Computed values

## ordered Ge₀.₆₂₅Si₀.₃₇₅ [Pmm2]
Tersoff (force field) results
cell volume per atom: 22 Å^3/atom

## ordered MoS₁.₂₅Se₀.₇₅ [P3m1], +2% biaxial strain in the (0001) plane
GFN1-xTB (tight binding) results
remark: doubtful: it relaxed to a cell whose proportions differ from the given one's by over 8%
cell volume per atom: 19 Å^3/atom

## La₄Mn₃FeSi₄ [Pmm2], +1.5% biaxial strain in the (001) plane
PET-OMat-S (machine-learned potential) results
cell volume per atom: 21 Å^3/atom

## ordered Ge₀.₅Si₀.₅O₂ [Imm2]
PBE results
cell volume per atom: 19 Å^3/atom

## W₄Mo₃ [Fmmm]
PBEsol results
cell volume per atom: 16 Å^3/atom

## Li₆MnO₄ [P6₃mc]
PBEsol results
cell volume per atom: 9 Å^3/atom

## PtCu₄ [R3̄m]
SevenNet-l3i5 (machine-learned potential) results
cell volume per atom: 13 Å^3/atom

## Hg₂BiBr [R3̄m], at 2 GPa
PBE results
cell volume per atom: 29 Å^3/atom

## SRO [I4/mcm], +1% biaxial strain in the (110) plane
r2SCAN results
cell volume per atom: 12 Å^3/atom
observed: unstrained SrRuO3 (Pnma): volume = 12.08 Å³/atom (diffraction)

## platinum diarsenide [Pnnm]
PET-OMat-S (machine-learned potential) results
cell volume per atom: 19 Å^3/atom
observed: PtAs2 (Pa-3): volume = 17.70 Å³/atom (diffraction)

## SrMgS2 [P4/mmm]
AM05 results
cell volume per atom: 23 Å^3/atom

## CoAuZn₃ [P3m1]
LDA results
cell volume per atom: 14 Å^3/atom

## CrCdSTe [P3m1], +0.5% uniaxial strain along [1-100]
PBEsol results
cell volume per atom: 21 Å^3/atom

## Sc7InN8 [P2/m], at 12 GPa
PET-OMat-S (machine-learned potential) results
cell volume per atom: 11 Å^3/atom

## WMo₅N₆ [C2/m]
MACE-MPA-0 (machine-learned potential) results
cell volume per atom: 10 Å^3/atom

## cesium bismuthide [P6₃/mmc]
PBEsol results
cell volume per atom: 52 Å^3/atom

## VWCN [R3m]
PET-OMAD-S (machine-learned potential) results
cell volume per atom: 10 Å^3/atom

## zirconium disulfide [P2₁/c], +0.8% biaxial strain in the (010) plane
GFN1-xTB (tight binding) results
cell volume per atom: 21 Å^3/atom

## Ga₅AlN₅Sb [P3m1]
PET-OMat-S (machine-learned potential) results
cell volume per atom: 14 Å^3/atom

## FeNiCl4 [C2/m], +0.8% uniaxial strain along [010]
rev-vdW-DF2 results
cell volume per atom: 20 Å^3/atom

## ordered Al₀.₂₅Ga₀.₇₅N [Pm3̄m]
PBE results
cell volume per atom: 9 Å^3/atom

## Er₁₄CrSn₂As₁₂ [R3]
PBE results
cell volume per atom: 23 Å^3/atom

## Ta₅Pt₃Si₈ [Pm], +0.75% biaxial strain in the (001) plane
PET-OMAD-S (machine-learned potential) results
cell volume per atom: 15 Å^3/atom

## CaPd₂P₂ [I4/mmm]
r2SCAN results
cell volume per atom: 17 Å^3/atom